{"compound": "monoclinic C40Si39Ti", "space_group": "Pm, no. 6", "system": "gap: HSE06, wavelength: 589, thickness: 500", "method": "r2SCAN with independent particles and HSE06's gap", "variation of the optical absorption onset with polarisation [eV]": 0.18, "linear absorption coefficient at a wavelength of 589 nm [per μm]": 0.00, "maximum theoretical power conversion efficiency (PCE) of a solar absorber layer 500 nm thick [%]": 1.0, "high-frequency dielectric constant ε_∞ in the independent-particle approximation": 6.49, "Abbe no.": 25.5}
{"compound": "Na3Cu3SeS2", "space_group": "Pmmn", "method": "r2SCAN+rVV10 with independent particles and HSE06's gap", "variation of the optical absorption onset with polarisation [eV]": 0.65, "high-frequency dielectric constant ε_∞ in the independent-particle approximation": 6.10, "maximum theoretical power conversion efficiency (PCE) of a solar absorber layer 500 nm thick [%]": 29.7, "linear absorption coefficient at a wavelength of 589 nm [per μm]": 3.71}
{"compound": "monoclinic In2Se2Te3", "space_group": "Cm, no. 8", "method": "r2SCAN+rVV10 with independent particles and HSE06's gap", "variation of the optical absorption onset with polarisation [eV]": 0.18, "high-frequency dielectric constant ε_∞ in the independent-particle approximation": 10.75, "maximum theoretical power conversion efficiency (PCE) of a solar absorber layer 500 nm thick [%]": 20.0, "linear absorption coefficient at a wavelength of 589 nm [per μm]": 4.11}
{"compound": "SrFe2O4", "space_group": "Pnma", "system": "gap: HSE06, wavelength: 193, thickness: 500", "method": "r2SCAN+U with independent particles and HSE06's gap", "variation of the optical absorption onset with polarisation [eV]": 0.23, "linear absorption coefficient at a wavelength of 193 nm [per μm]": 64.30, "maximum theoretical power conversion efficiency (PCE) of a solar absorber layer 500 nm thick [%]": 3.1, "high-frequency dielectric constant ε_∞ in the independent-particle approximation": 4.79, "Abbe no.": 14.1}
{"compound": "InSe", "space_group": "R3m", "method": "r2SCAN with independent particles and HSE06's gap", "variation of the optical absorption onset with polarisation [eV]": 1.28, "high-frequency dielectric constant ε_∞ in the independent-particle approximation": 7.79, "maximum theoretical power conversion efficiency (PCE) of a solar absorber layer 500 nm thick [%]": 27.4, "linear absorption coefficient at a wavelength of 589 nm [per μm]": 2.56, "experiment": "electronic permittivity 7.4 (in the basal plane)"}
{"compound": "monoclinic LaN2O4SrTaZr", "space_group": "P2_1, no. 4", "system": "gap: HSE06, wavelength: 775, thickness: 500", "method": "r2SCAN with independent particles and HSE06's gap", "variation of the optical absorption onset with polarisation [eV]": 0.31, "linear absorption coefficient at a wavelength of 775 nm [per μm]": 0.00, "maximum theoretical power conversion efficiency (PCE) of a solar absorber layer 500 nm thick [%]": 1.4, "high-frequency dielectric constant ε_∞ in the independent-particle approximation": 5.53, "Abbe no.": 18.2}
{"compound": "BeSi3H6", "space_group": "P-1", "method": "r2SCAN with independent particles and HSE06's gap", "variation of the optical absorption onset with polarisation [eV]": 1.68, "high-frequency dielectric constant ε_∞ in the independent-particle approximation": 3.78, "maximum theoretical power conversion efficiency (PCE) of a solar absorber layer 500 nm thick [%]": 0.8, "linear absorption coefficient at a wavelength of 589 nm [per μm]": 0.00}
{"compound": "beta-BiFeO3", "system": "gap: HSE06, wavelength: 496, thickness: 200", "method": "r2SCAN+U with independent particles and HSE06's gap", "variation of the optical absorption onset with polarisation [eV]": 0.14, "linear absorption coefficient at a wavelength of 496 nm [per μm]": 0.00, "maximum theoretical power conversion efficiency (PCE) of a solar absorber layer 200 nm thick [%]": 3.0, "high-frequency dielectric constant ε_∞ in the independent-particle approximation": 6.69, "Abbe no.": 11.4}
{"compound": "orthorhombic BLi6O8P3", "space_group": "Imm2, no. 44", "method": "r2SCAN with independent particles and HSE06's gap", "variation of the optical absorption onset with polarisation [eV]": 2.00, "high-frequency dielectric constant ε_∞ in the independent-particle approximation": 3.88, "maximum theoretical power conversion efficiency (PCE) of a solar absorber layer 500 nm thick [%]": 32.9, "linear absorption coefficient at a wavelength of 589 nm [per μm]": 6.99}
{"compound": "LiTiMoO4", "space_group": "P4122", "method": "r2SCAN+U with independent particles and r2SCAN+U's gap", "variation of the optical absorption onset with polarisation [eV]": 0.05, "high-frequency dielectric constant ε_∞ in the independent-particle approximation": 5.14, "linear absorption coefficient at a wavelength of 589 nm [per μm]": 0.00, "maximum theoretical power conversion efficiency (PCE) of a solar absorber layer 30 nm thick [%]": 7.9}
{"compound": "LiYVWO6", "space_group": "P42/n", "method": "r2SCAN+U with independent particles and r2SCAN+U's gap", "variation of the optical absorption onset with polarisation [eV]": 0.06, "high-frequency dielectric constant ε_∞ in the independent-particle approximation": 6.15, "linear absorption coefficient at a wavelength of 589 nm [per μm]": 8.85, "maximum theoretical power conversion efficiency (PCE) of a solar absorber layer 30 nm thick [%]": 10.5}
{"compound": "monoclinic O52Sn27", "space_group": "P2/m, no. 10", "system": "gap: G0W0, wavelength: 589, thickness: 500", "method": "r2SCAN with independent particles and G0W0's gap", "variation of the optical absorption onset with polarisation [eV]": 0.69, "linear absorption coefficient at a wavelength of 589 nm [per μm]": 0.00, "maximum theoretical power conversion efficiency (PCE) of a solar absorber layer 500 nm thick [%]": 0.5, "high-frequency dielectric constant ε_∞ in the independent-particle approximation": 3.64}